Calculated properties

PBE+D3(BJ) run on ordered HgSe0.5Te0.5 in #156, under uniaxial strain of +2.4% in the [11-20] direction finished: elastic strain energy = 1.497 meV/atom, longitudinal stress in uniaxial tension (+) or compression (−) = 0.672 GPa
SevenNet-0 (machine-learned potential) run on TlNaNiF4 in I4mm finished: softest optical mode frequency at q = 0 (negative if unstable) = -32.95 cm⁻¹
TPSS run on MnP-type zirconium monotelluride, under uniaxial strain of +1% in the [100] direction finished: electronic DOS in a window of about ±0.2 eV centered on the Fermi energy = 0.390 states/eV per atom
DFT (PBEsol) run on InGa5NAs5 in P3m1 finished: formation energy per atom = -0.13 eV/atom
DFT (PBEsol) run on NiPdSi2 in #4, (100) in-plane biaxial strain of +3% finished: electronic DOS in a window of about ±0.2 eV centered on the Fermi energy = 0.251 states/eV per atom, elastic strain energy = 9.910 meV/atom, average in-plane stress (tensile positive) = 3.348 GPa
MACE-MPA-0 (machine-learned potential) run on CdSc2S4 in #40 finished: formation energy per atom = -1.38 eV/atom
DFT (PBE) run on ordered Hf0.4Zr0.6N in #12, +3% [001]/[010] shear strain finished: electronic DOS in a window of about ±0.2 eV centered on the Fermi energy = 0.317 states/eV per atom
r2SCAN meta-GGA run on SrCa3Zn2P4 in Amm2 finished: conduction-band effective mass = 0.50 m_e
DFT (PBE) run on cesium manganese iodide in #194, (0001) in-plane biaxial strain of -1.2% finished: volume = 41.4 Å^3/atom; vs observed: unstrained CsMnI3 (P63/mmc): volume = 40.42 Å³/atom (diffraction)
DFT (PBEsol) run on GeSi2 in #12, (001) in-plane biaxial strain of -3% finished: longest Ge–X distance (X = first-shell neighbor) = 2.389 Å, εzz (z normal to the (001) plane) = 1.450 %
MACE-MPA-0 (machine-learned potential) run on niobium monocarbide in #187 finished: bulk modulus B = 339 GPa; vs observed: NbC (Fm-3m): bulk modulus = 307 GPa (initial value from lattice parameter compression, shock-based marker pressure scale, high-pressure X-ray diffraction)
DFT (PBEsol) run on ordered VSe0.5S0.5 in #187 finished: formation energy per atom = -0.80 eV/atom
revTPSS run on ScIn2BN4 in #12 (remark: doubtful: the gap is so narrow that the bands may be inverted) finished: reciprocal of the direction-averaged inverse hole effective mass = 0.673 m_e
r2SCAN meta-GGA run on Co3NiSi8 in #12, under uniaxial strain of -1% in the [010] direction finished: lattice parameter a = 12.51 Å, unit cell dimension b = 3.723 Å, unit cell dimension c = 6.541 Å, density = 5.089 g/cm³, mean distance to the closest neighbouring atom = 2.292 Å, distance from cobalt to the closest atom in its first coordination shell = 2.286 Å
HSE06@PBE run on antimony triselenide, atomically thin sheet finished: conduction band minimum below the vacuum level = 4.13 eV
DFT (PBE) run on ordered MgSe0.75S1.25 in #1 finished: conduction-band effective mass = 0.18 m_e
Stillinger-Weber (force field) run on Cd3Hg4S4Se3 in #160 finished: C44 = 24.60 GPa
HSE06@PBE run on SnCSi2O8 in #5, +3% (010) biaxial strain, out-of-plane dimension fixed finished: calculated band gap Eg = 4.72 eV
SCAN run on aluminum in #167 finished: calculated band gap Eg = 0.00 eV; vs observed: Al (phase not stated): band gap = 0 eV (a metal, no gap)
DFT (PBE) run on SrPdF4 in #140 finished: volume = 15.8 Å^3/atom
HSE06+D3(BJ) run on PbSnI6, atomically thin sheet finished: conduction band minimum below the vacuum level = 5.10 eV
r2SCAN meta-GGA run on InGa2N3 in #44 finished: softest optical mode frequency at q = 0 (negative if unstable) = 129.4 cm⁻¹
DFT (PBEsol) run on NaAuSe in #129 (remark: without LO-TO splitting) finished: highest-frequency Γ mode without LO–TO splitting = 171 cm⁻¹
DFT (PBEsol) run on Ti2W3CN4 in P3m1, -0.5% biaxial strain in the (0001) plane finished: electronic DOS in a window of about ±0.2 eV centered on the Fermi energy = 0.388 states/eV per atom, elastic strain energy = 1.364 meV/atom, average in-plane stress (tensile positive) = -4.134 GPa
DFT (PBEsol) run on In3Al3N5P in P3m1, +1.6% biaxial strain in the (0001) plane finished: calculated band gap Eg = 0.00 eV
WC run on ordered Mn3Al0.5Ga0.5C in #225, FM ordering finished: magnetic moment per atom = 0.79 Bohr magnetons per atom
HSE06@PBE run on K2Sb2Al2O7 in #164, +3.6% [1-100]/[0001] shear strain finished: calculated lowest direct bandgap = 4.691 eV
PET-MAD-S 1.6 (machine-learned potential) run on Cd3BeS3Se in #156 finished: softest optical mode frequency at q = 0 (negative if unstable) = 31.10 cm⁻¹
DFT (PBEsol) run on MnP-type PtGe in Pnma finished: electronic DOS in a window of about ±0.2 eV centered on the Fermi energy = 0.262 states/eV per atom
DFT (PBE) run on TiTa in #65, under uniaxial strain of -1.2% in the [100] direction finished: lattice parameter a = 3.237 Å, unit cell dimension b = 4.669 Å, unit cell dimension c = 4.667 Å, density = 10.77 g/cm³, mean distance to the closest neighbouring atom = 2.840 Å, distance from tantalum to the closest atom in its first coordination shell = 2.840 Å
PET-OMat-S (machine-learned potential) run on PbZn4Se5 in #139 (remark: without LO-TO splitting) finished: highest-frequency Γ mode without LO–TO splitting = 188 cm⁻¹
DFT (PBE) run on RuCo in #8, under uniaxial strain of -1.5% in the [001] direction finished: magnetic moment per atom = 0.22 Bohr magnetons per atom